First-principles data

crystal, space group, case, functional, remark, result, experiment
InB5N6, P-62m, at 2 GPa, r2SCAN+D3(BJ), -, cell length a 4.625 angstrom; cell length c 6.359 angstrom; mass density 3.564 g/cm^3; ⟨d_NN⟩ 1.510 angstrom; shortest B–neighbor distance in the first coordination shell 1.389 angstrom; maximum distance from B to its first-shell neighbors 1.543 angstrom, -
ZrSnPtSe6, "R3, #146", -, HSE06@PBE, -, calculated band-gap energy 1.14 eV, -
chalcopyrite CuInSe2, I-42d, +1% uniaxial strain along [001], PBE, -, calculated band-gap energy 0.00 eV, "unstrained CuInSe2 (chalcopyrite, I-42d): band gap 0.98 eV"
WV7N8, "P-3m1, #164", -, RPBE, -, density of states within about 0.4 eV of the Fermi energy 0.417 states/eV per atom, -
Hf3SnS8, "I-42m, #121", -, PBEsol, -, V/N 20.1 A^3/atom, -
Mo6CoAg, "Pm-3, #200", -, LDA, -, calculated band-gap energy 0.00 eV, -
MnFe2Pt, "Pmm2, #25", ε_biax = +3% in the (100) plane, PBE, -, density of states within about 0.2 eV of the Fermi energy 0.728 states/eV per atom; spin polarisation in the vicinity of the Fermi level -23.57 %; maximum atom-resolved spin moment 3.399 μ_B, -
rock-salt GaP, Fm-3m, -, r2SCAN, -, calculated band-gap energy 0.00 eV, GaP (F-43m): band gap 2.25 eV (p-type)
Sr2BiNbO6, "I4/m, #87", -, PBEsol, -, electron band mass 0.57 m0, -
Ge3Si7, "R3m, #160", ε_biax = -0.8% in the (010) plane, PBEsol, doubtful: the gap is so narrow that the bands may be inverted, electron band mass 0.27 m0, -
WMoSe2Te2, "P-6m2, #187", -, LDA, -, electron band mass 0.65 m0, -
BiPb2TaO6, "Fm-3m, #225", -, HSEsol, -, calculated minimum vertical band gap 1.834 eV, -
CaCdS2O8, "Amm2, #38", "ε_[100] = +2.4%, uniaxial", SevenNet-0 (machine-learned potential), -, strain energy E_s 2.350 meV per atom; longitudinal stress in uniaxial tension (+) or compression (−) 2.291 GPa, -
Ba2SnPbO6, "P4/mmm, #123", under 4 GPa, PBEsol, -, V/N 14.5 A^3/atom, -
Li4RuIrO6, "C2, #5", "ε_biax = +2.4% in the (010) plane, all other strains zero", TPSS, -, net spin moment 0.09 Bohr magnetons per atom, -
marcasite-type RuP2, -, "ε_[100] = +2%, uniaxial", PBEsol, -, electron band mass 0.61 m0, -
LaLuO3, P21/m, -, RPBE, -, calculated band-gap energy 4.01 eV, "LaLuO3 (perovskite, Pnma): optical gap 5.6 eV"
MoS2, -, "free-standing 2D crystal, uniaxially strained by +1.5% along a shortest lattice vector", REBO (force field), -, lowest Γ-point phonon frequency excluding acoustic modes (imaginary reported as negative) 281.7 cm⁻¹, -
InScY4N6, P-6m2, -, rVV10, -, electron band mass 0.29 m0, -
CsCl-type CsBr, -, -, PET-MAD-S 1.6 (machine-learned potential), -, bulk modulus B 14 GPa, bulk modulus 15.5 GPa (CsCl type)
Hf3Ti2Se6Te4, "P3m1, #156", -, vdW-DF, -, calculated band-gap energy 0.00 eV, -
AuAg2In, "P3m1, #156", -, PBE, without LO-TO splitting, highest optical phonon frequency at Γ 148 cm⁻¹, -
LiCu6Cd, "P4/mmm, #123", -, PBEsol, -, density of states within about 0.2 eV of the Fermi energy 0.317 states/eV per atom, -
B3N2P, "Cm, #8", "ε_[010] = -1.2%, uniaxial", PBEsol, -, strain energy E_s 2.031 meV per atom; longitudinal stress in uniaxial tension (+) or compression (−) -7.076 GPa, -
BN, "F-43m, #216", "ε_[110] = -2.4%, uniaxial", PBE, -, static dielectric constant ε_0 6.9, "unstrained BN (zincblende, F-43m): static permittivity 7.1"
Ge3SiO8, "Cmmm, #65", -, PBE, -, E − E(Immm ordering) -2.671 meV per atom, -
GaBAs2, P-4m2, -, PBE, -, mass density 5.175 g/cm^3; ⟨d_NN⟩ 2.236 angstrom; cell length a 3.692 angstrom; cell length c 5.423 angstrom; average nearest-neighbor distance at the 4-coordinate B site 2.175 angstrom, -
hcp Ag, -, "ε_biax = -3% in the (0001) plane, all other strains zero", SCC-DFTB (tight binding), -, lowest Γ-point phonon frequency excluding acoustic modes (imaginary reported as negative) 37.25 cm⁻¹, -
ZrSe2, "P4_2/nmc, #137", -, AM05, -, calculated band-gap energy 0.42 eV, "ZrSe2 (P-3m1): band gap 1.12 eV (single crystal, optical absorption)"
Ge2HfTiO6, "Pmm2, #25", -, HSE06, -, calculated minimum vertical band gap 3.325 eV, -
TiHfC2, "P3m1, #156", -, PBEsol, -, mass density 7.798 g/cm^3; ⟨d_NN⟩ 2.148 angstrom; cell length a 3.719 angstrom; cell length c 4.451 angstrom; average nearest-neighbor distance at the 4-coordinate Hf site 2.164 angstrom, -
berlinite (AlPO4), P3121, -, r2SCAN, -, calculated minimum vertical band gap 6.499 eV, -